First-principles data

Q: What does r2SCAN+U give for LiMg6CrV6O14 [R-3]?
A: The site magnetic moment (max.) is 2.42 μ_B, the magnetisation μ_0M is 0.00 T and the energy advantage of parallel spin alignment over the best alternative arrangement is -220 meV per magnetic atom.

Q: What does r2SCAN meta-GGA give for the (2-1-15) surface of Mg3B2I12 [P-3]?
A: The specific surface energy is 0.07 J/m2.

In experiments on CuS (P63/mmc), the volume is 16.82 Å³/atom (55 K, diffraction) and the formation enthalpy is -53.1 kJ/mol (298 K).
Task: estimate the the learned potential PET-MAD, at its own relaxed structure and not DFT's result for CuS [R-3m].
Answer: volume after relaxation with a machine learning potential 16.77 A^3/atom, MLIP formation energy (MLIP-relaxed structures) -0.278 eV/atom and ML-potential decomposition energy (negative if stable, all structures relaxed with the same potential) -26 meV atom⁻¹

Task: estimate the r2SCAN meta-GGA result for LaGaO2 [P2_1].
Answer: V/N 16.9 A^3/atom

Task: estimate the r2SCAN meta-GGA result for Al4O5 [P-1].
Answer: V/N 9.6 A^3/atom

Task: estimate the r2SCAN+U result for YNi2F7 [Pnma].
Answer: site magnetic moment (max.) 1.75 μ_B, magnetisation μ_0M 0.00 T and energy advantage of parallel spin alignment over the best alternative arrangement -12 meV per magnetic atom

Q: What does r2SCAN+rVV10 give for the (102) face of Bi2Mg8Te5 [C2]?
A: The specific surface energy is 0.53 J/m2.

Task: estimate the r2SCAN+rVV10 result for Mo3Te5 [C2/m].
Answer: density ρ 7.47 g cm⁻³, formation energy with respect to competing phases 39 meV atom⁻¹, energy of cohesion 4.08 eV/atom and total density of states (TDOS) at E_F 0.22 per eV per atom

Q: What does r2SCAN meta-GGA give for Ti2Ga2N [C2/m]?
A: The density ρ is 6.23 g cm⁻³, the formation energy with respect to competing phases is 78 meV atom⁻¹, the energy of cohesion is 4.97 eV/atom and the total density of states (TDOS) at E_F is 0.37 per eV per atom.

Task: estimate the r2SCAN meta-GGA result for CrAl2 [I4/mmm].
Answer: site magnetic moment (max.) 2.25 μ_B, magnetisation μ_0M 0.00 T, magnitude of the spin polarisation of the Fermi-level density of states 0.00 % and energy advantage of parallel spin alignment over the best alternative arrangement -60 meV per magnetic atom

Q: What does r2SCAN meta-GGA give for BaP3 [C2/m]?
A: The density ρ is 3.58 g cm⁻³, the formation energy with respect to competing phases is 65 meV atom⁻¹ and the energy of cohesion is 3.82 eV/atom.

Q: What does r2SCAN meta-GGA give for the (110) face of NaBaTiTaO6 [F-43m]?
A: The specific surface energy is 1.23 J/m2.